First-principles data

At the GGA-PBE level, In2GaSb3 (indium gallium antimonide) (#6) ([001] axis strained uniaxially by +3%) shows a V/N of 35 Å3/atom.
At the SevenNet-l3i5 (machine-learned potential) level, Ga5AlN6 (Cm) (-1.2% uniaxial strain along [010]) shows a V/N of 11 Å3/atom.
According to SevenNet-l3i5 (machine-learned potential), LiLu2Pt intermetallic (#225) has a V/N of 20 Å3/atom.
At the MACE-MPA-0+D3(BJ) (machine-learned potential) level, ordered AlSe0.5S0.5 (#160) shows a V/N of 23 Å3/atom.
At the PET-OMat-S (machine-learned potential) level, Be12Ta intermetallic (#139) shows a V/N of 9 Å3/atom.
Experimentally, BiSCl (Pnma) at ambient pressure has a volume of 25.33 Å³/atom (diffraction). At the r2SCAN+D3(BJ) level, demicheleite-(Cl) (bismuth sulfochloride) (#62) (under 6 GPa) shows a V/N of 22 Å3/atom.
According to LDA, Sc2InN3 (scandium indium nitride) (#164) has a V/N of 11 Å3/atom.
At the LDA level, ordered Ge0.25Si0.75O2 (#5) (+1% (100) biaxial strain) shows a V/N of 14 Å3/atom.
According to GGA-PBEsol, Si2GeO6 (#21) (+1.6% (001) biaxial strain) has a V/N of 15 Å3/atom.
According to r²SCAN, In5AlP4As2 (#156) (-1% (0001) biaxial strain) has a V/N of 25 Å3/atom.
At the SevenNet-0 (machine-learned potential) level, Ag2NiSn intermetallic (#6) (+3.6% (001) biaxial strain) shows a V/N of 18 Å3/atom.
According to GGA-PBE, Li2MgSn intermetallic (#225) has a V/N of 19 Å3/atom.
At the LDA level, HfSiC2 (#160) shows a V/N of 13 Å3/atom.
According to rVV10, NbSiC2 (#186) (under 16 GPa) has a V/N of 12 Å3/atom.
Experiment gives Bi2O3 (P-421c) a volume of 16.88 Å³/atom (diffraction). According to GGA-PBE, Bi2O3 (bismuth oxide) (#164) has a V/N of 16 Å3/atom.
When BP (F-43m) is measured, the volume is 11.68 Å³/atom (diffraction). According to LDA, BP (boron phosphide) (#194) has a V/N of 15 Å3/atom.
At the GGA-PBEsol level, Pb2NbSnO6 (lead niobium tin oxide) (#123) shows a V/N of 14 Å3/atom.
According to PW91, ordered Cd0.5Zn0.5Te (#115) (-2% (001) biaxial strain) has a V/N of 32 Å3/atom.
In experiments on unstrained Bi2Te3 (R-3m), the volume is 33.87 Å³/atom (diffraction). At the LDA level, Bi2Te3 (bismuth telluride) (#166) (-1.5% (0001) biaxial strain) shows a V/N of 33 Å3/atom.
According to PET-OMat-S (machine-learned potential), ZrTa5C6 (zirconium tantalum carbide) (#164) has a V/N of 11 Å3/atom.
According to GGA-PBEsol, KLiTa2O6 (potassium lithium tantalum oxide) (#155) (under 4.5 GPa) has a V/N of 12 Å3/atom.
At the PBE+D3 level, CuAu-ordered In0.5Ga0.5Sb shows a V/N of 32 Å3/atom.
As measured, unstrained Ca (Fm-3m) has a volume of 43.93 Å³/atom (298 K, diffraction). At the r²SCAN level, fcc calcium (#225) ([001] axis strained uniaxially by -2%) shows a V/N of 43 Å3/atom.
At the PBE+D3(BJ) level, Ti2Se2STe (#156) (under 4 GPa) shows a V/N of 20 Å3/atom.